First-principles data

## GeBi2Te4, two-dimensional crystal, +2% biaxial strain in its plane
r2SCAN results
remark: doubtful
ionisation energy: 4.9 eV

## GaAlO3 in R3m, -1% biaxial strain in the (0001) plane
PBE+D4 results
hole effective mass (harmonic mean over directions): 0.808 m_e
energy difference ΔE with respect to the unstrained lattice: 3.386 meV/atom
half-trace of the in-plane stress tensor (compression negative): -5.355 GPa

## HfS2 in P42/nmc
PBE0@PBE results
theoretical band gap: 2.2 eV
measured: HfS2 (phase not stated): band gap 2.0 eV (bulk)

## Hf2Br3Cl3 in Cm
PBE+D3(BJ) results
lattice constant a: 6.037 angstrom
lattice constant b: 10.92 angstrom
lattice parameter c: 6.365 angstrom
density: 5.564 g/cc
⟨dNN⟩: 2.537 angstrom
β (conventional cell): 90.40 deg

## InGaS3 in #161, +1.5% biaxial strain in the (0001) plane
PBEsol+D3(BJ) results
remark: doubtful: the gap is so narrow that the bands may be crossed or inverted
theoretical band gap: 0.1 eV
measured: unstrained InGaS3 (P61): band gap 2.73 eV (imaging spectroscopic ellipsometry)

## Mg4ZnCdO6 in #6, +1% biaxial strain in the (001) plane
r2SCAN results
cell volume per atom: 10 Å3/atom

## CdZnSeTe in #160, -1.2% biaxial strain in the (10-10) plane
Stillinger-Weber (force field) results
lowest zone-center optical phonon frequency (negative if imaginary): 68.78 1/cm

## Ce2SnSiO8 in I-4m2, -2% biaxial strain in the (110) plane
SevenNet-0 (machine-learned potential) results
cell volume per atom: 14 Å3/atom